Calculated properties

Zr substituting for Sc (site 3 of 5) in Sc7InN8 (P2/m) (14.3% Zr) was studied in DFT-PBE, where its lattice parameter a equals 5.566 Å, its lattice constant b equals 3.214 Å, its cell parameter along the c axis equals 10.65 Å, its average distance from the dopant site to its 6 nearest neighbors equals 2.264 Å and its relative variation of the volume per atom equals 0.564 %. Au_Pt in Pt2Ga3 (P-3m1) (1/12 substitution) was studied in DFT-PBEsol, where its lattice parameter a equals 4.250 Å, its cell parameter along the c axis equals 5.244 Å, its average distance from the dopant site to its 11 nearest neighbors equals 2.780 Å and its relative variation of the volume per atom equals 0.860 %. Mg_Al (site 1 of 2) in GaAl5N6 (P31m) (1/15 substitution) was studied in DFT-PBE, where its lattice parameter a equals 5.460 Å, its cell parameter along the c axis equals 5.095 Å, its average distance from the dopant site to its 4 nearest neighbors equals 2.048 Å and its relative variation of the volume per atom equals 1.333 %. ordered Sc0.5In0.5N (I4_1/amd) was studied in DFT-PBEsol, where its lattice parameter a equals 4.576 Å and its cell parameter along the c axis equals 9.064 Å. Within DFT-PBE, Pd3Ni4 (R-3m) is found to have a lattice parameter a of 2.659 Å and a cell parameter along the c axis of 44.65 Å. WTiS2Te2 (P-6m2) was studied in PBE+D3(BJ), where its lattice parameter a equals 3.253 Å and its cell parameter along the c axis equals 13.45 Å. Within DFT-PBE, Te_Se in NiAsSe (P2_13) (1/8 substitution) is found to have a lattice parameter a of 5.913 Å, an average distance from the dopant site to its 4 nearest neighbors of 2.564 Å and a relative variation of the volume per atom of 1.706 %. Zn_Ga (site 4 of 4) in Ga2BP3 (Pm) (1/8 substitution) was studied in DFT-PBE, where its lattice parameter a equals 6.406 Å, its lattice constant b equals 3.594 Å, its cell parameter along the c axis equals 9.049 Å, its average distance from the dopant site to its 4 nearest neighbors equals 2.305 Å and its relative variation of the volume per atom equals -0.747 %. Within DFT-PBE, As substituting for Ge (next to 1 Si and 3 Sn) in SnSi2Ge3 (P3m1) (1 in 12) is found to have a lattice parameter a of 4.098 Å, a cell parameter along the c axis of 10.12 Å, an average distance from the dopant site to its 4 nearest neighbors of 2.607 Å and a relative variation of the volume per atom of 0.363 %. ZrCl3 (zirconium trichloride) (P6_3/mcm) was studied in r2SCAN+D3(BJ), where its lattice parameter a equals 6.344 Å and its cell parameter along the c axis equals 6.010 Å. In experiments on it, a = 6.384, c = 6.134 Å (powder, Guinier X-ray diffraction). Within rev-vdW-DF2, FeI2 (P-3m1) is found to have a lattice parameter a of 3.959 Å and a cell parameter along the c axis of 6.626 Å. In experiments on it, a = 4.04, c = 6.74 Å (CdI2 type). Sb_Sn in SnGeBr2I2 (P2/m) (1/4 substitution) was studied in rVV10, where its lattice parameter a equals 6.580 Å, its lattice constant b equals 4.342 Å, its cell parameter along the c axis equals 7.514 Å, its average distance from the dopant site to its 6 nearest neighbors equals 3.082 Å and its relative variation of the volume per atom equals 0.369 %.